Calculated properties

| crystal | space group | system | functional | computed energy band gap [eV] | lab value |
|---|---|---|---|---|---|
| rhombohedral Hg4Zn3Se2Te5 | R3m, no. 160 | - | GGA-PBEsol | 0.00 | - |
| Sr6SeSTe4 | C2/m | - | GGA-PBEsol | 1.53 | - |
| monoclinic Pb2O3 | P21/c, no. 14 | +2% uniaxial strain along [100] | GGA-PBEsol | 1.09 | - |
| monoclinic Ru4CoNi5 | P2/m, no. 10 | - | PBEsol+DMFT | 0.00 | - |
| trigonal V2W | P-3m1, no. 164 | - | GGA-PBEsol | 0.00 | - |
| monoclinic Ta2Nb7 | C2/m, no. 12 | - | WC | 0.00 | - |
| trigonal Zn3Mg3Se5Te | P3m1, no. 156 | - | evGW@r2SCAN | 2.49 | - |
| tetragonal Sc3Li2Zn | P4/mmm, no. 123 | - | vdW-DF-cx | 0.00 | - |
| tetragonal MgCdZn2S4 | I-42m, no. 121 | - | r2SCAN+D3(BJ)-ATM | 2.66 | - |
| trigonal Au2ZnGa2 | P-3m1, no. 164 | - | GGA-PBEsol | 0.00 | - |
| K2ZrH6 | P-62m | - | WC | 3.52 | - |
| hexagonal PdCu | P-6m2, no. 187 | - | HSE06 hybrid DFT | 0.00 | PdCu (Pm-3m): band gap = 0 eV (metallic, no gap) |
| hexagonal TiHfCAs | P-6m2, no. 187 | - | SCAN | 0.00 | - |
| rhombohedral Ni3AgAu2In6 | R-3, no. 148 | - | HSE06 hybrid DFT | 0.00 | - |
| trigonal BaSi2 | P-3m1 | - | TM | 0.00 | BaSi2 (orthorhombic BaSi2 type, Pnma): band gap = 1.3 eV (300 K, indirect) |
| Cs2KZrOH5 | I4mm | +0.5% uniaxial strain along [100] | DD-RSH-CAM+SOC | 4.73 | - |
| 2H-MoTe2 | - | - | r2SCAN+rVV10 | 0.87 | band gap = 1.0 eV (2H) |
| KSeO2Br | P21/m | - | GGA-PBEsol | 1.64 | - |
| rhombohedral NaIrS2 | R-3m, no. 166 | - | r2SCAN meta-GGA | 1.35 | - |
| VIn2F4 | I4/mmm | - | DFT-LDA | 0.00 | - |
| Mo2GaC MAX phase | P63/mmc, no. 194 | -1% uniaxial strain along [1-100] | r2SCAN meta-GGA | 0.00 | unstrained Mo2GaC (P63/mmc): band gap = 0 eV (a metal, no gap) |
| BeZn5S4Te2 | Cm | - | GLLB-SC | 1.73 | - |
| InAl2AsP2 | P3m1 | - | MS2 | 1.67 | - |
| Hf4Al2CB | P-3m1 | - | GGA-PBEsol | 0.00 | - |
| beta-NbNO | - | +1% biaxial strain in the (010) plane | DSH | 3.01 | NbNO (P21/c): optical gap = 2.1 eV (at an unstated temperature, on a film) |
| monoclinic MgBe2SeS2 | Cc, no. 9 | - | SG4 | 2.58 | - |
| rhombohedral YSI | R-3m, no. 166 | - | DD-RSH-CAM | 3.93 | - |
| rhombohedral NaLaLiInCl6 | R3, no. 146 | - | vdW-DF-cx | 3.13 | - |
| monoclinic GeSi4 | C2/m, no. 12 | - | DD-r2SCANH | 1.10 | Si0.8Ge0.2 (alloy, amorphous): optical gap = 1.62 eV (film, hydrogenated (a-Si1-xGex:H), glow discharge) |
| CaAg2Se2 | I4/mmm | on the lattice of SrAg2Se2 | HSE06 hybrid DFT | 0.83 | - |
| SrCuBi | P63/mmc | - | HSE06 hybrid DFT | 0.20 | - |
| Zr4AgGa | I422 | -2.4% uniaxial strain along [100] | HISS | 0.00 | - |